DFT results

According to DFT-PBEsol, sodium bismuth sulfide in R-3m (at 3 GPa) has an a of 3.954 Å, a c-axis length of 19.57 Å, a density of 5.568 g/cm^3, a mean nearest-neighbor separation of 2.798 Å, a shortest bond length from S to its first coordination sphere of 2.791 Å and a distance from S to its farthest first-shell neighbor of 2.820 Å.
According to BLYP, BaSrZr₂O₆ in P4/mmm has a theoretical Eg of 3.36 eV.
According to MACE-MPA-0 (machine-learned potential), HfV₂Si₃C₆ in P31m has a C44 of 75.01 GPa, a ν_VRH of 0.315, a longitudinal sound speed in the polycrystalline material of 7.537 km/s, a transverse wave speed cT in a polycrystalline solid of 3.915 km/s and a θD from elastic constants of 576.4 K.
At the PBE+U level, MnBiS₂Cl in C2/m (+2% biaxial strain in the (001) plane) shows a maximum local spin moment of 4.555 μB.
At the RPBE level, MnCoPd₃Fe₃ in Pmm2 shows a net magnetic moment μ of 1.90 μ_B/atom.
According to DFT-PBE, Mg₃CdZn₄O₈ in Pm has a volume of 12.8 Å³/atom.
At the r2SCAN+rVV10 level, hexagonal perovskite barium vanadium sulfide (remark: doubtful: it includes the strain energy of another functional's geometry) shows a formation energy from the elements of -1.73 eV per atom.
At the PET-OMAD-S+D3(BJ) (machine-learned potential) level, MgCd₂Se₃ in P6₃mc shows a Voigt–Reuss–Hill shear modulus of 11.86 GPa, an E_VRH of 33.13 GPa, a C11 of 70.61 GPa, a C12 of 49.81 GPa, a C13 of 40.13 GPa and a C33 of 78.22 GPa.
At the PBE0@PBE level, Ga₂AlBN₄ in Pm shows a theoretical minimum direct energy gap of 4.494 eV.
At the PW91 level, wurtzite GaAs in P63mc (remark: without LO-TO splitting) shows a highest phonon wavenumber at q = 0 (without LO–TO splitting) of 254 cm-1. Experimentally, GaAs (P63mc) has a highest zone-centre phonon of 267 cm⁻¹ (nanostructure, Raman scattering at room temperature).
According to DFT-PBE, Al₃PN₂ in Cmc2₁ (-3% uniaxial strain along [001]) has a distance from N to its farthest first-shell neighbor of 1.957 Å and a mean lateral strain ε_lat of 0.689 %.
According to DFT (LDA), wurtzite aluminum nitride in P6₃mc has an orientationally averaged effective hole mass (harmonic average) of 0.679 m_0, a Voigt–Reuss–Hill shear modulus of 128.0 GPa, an E_VRH of 317.4 GPa, a C11 of 393.9 GPa and a C12 of 133.2 GPa. Experiment gives it a shear modulus of 135 GPa (isotropic average of measured elastic constants), a Young's modulus of 310 GPa (hexagonal), a C11 of 410 GPa and a C12 of 140 GPa (hexagonal, single crystal, extracted by fitting measured SAW data, surface acoustic wave velocities).
At the revTPSS level, SrCaHfSnO6 in F-43m (remark: doubtful) shows an orientationally averaged effective hole mass (harmonic average) of 1.166 m_0.
According to DFT-PBEsol, In₂GeSiO₇ in Cm has an electron effective mass of 0.30 m_0.
According to DFT-PBEsol, CdHgSSe in R3m has a wavenumber of the lowest-lying optical phonon at the Brillouin zone centre (negative if imaginary) of 28.06 cm-1.
According to Stillinger-Weber (force field), zinc telluride in F-43m has a volume of 28.4 Å³/atom. Experimentally, ZnTe (F-43m) has a volume of 28.22 Å³/atom (diffraction).
At the DFT-PBEsol level, ordered PbS₀.₄Se₀.₆ in R-3m shows a formation energy from the elements of -0.62 eV per atom.
According to PBEsol+D3, TlAlPAs in Pmm2 (remark: doubtful: the gap is so narrow that the bands may be inverted) has an orientationally averaged effective hole mass (harmonic average) of 0.061 m_0.
According to DFT-PBEsol, PbTaTe3 in P63/mmc (at 2 GPa) has a volume of 27.9 Å³/atom.
At the DFT (LDA) level, Cd₄SSe₂Te in P3m1 shows a formation energy from the elements of -0.48 eV per atom.
At the DFT-PBE level, ordered Hf₀.₂Ti₀.₈N in R-3m shows a C33 of 473.9 GPa, a C44 of 197.0 GPa, a ν_VRH of 0.228, a longitudinal sound speed in the polycrystalline material of 8.323 km/s, a transverse wave speed cT in a polycrystalline solid of 4.941 km/s and a θD from elastic constants of 755.1 K.
According to DFT-PBE, tin in Immm (at 1 GPa) has a bulk modulus of 52 GPa. In experiments on Sn (I41/amd) at ambient pressure, the bulk modulus is 52.9 GPa.
According to PET-OMat-S (machine-learned potential), Ti3VO6 in Pm (+1% uniaxial strain along [010]) (remark: doubtful: it relaxed to a cell whose proportions differ from the given one's by over 8%) has a strain-induced change in total energy of 0.668 meV per atom and a uniaxial stress (tension positive) of 1.929 GPa.
According to DFT-PBEsol, ZrTi₂Ta₂N₅ in R3m has a theoretical Eg of 0.00 eV.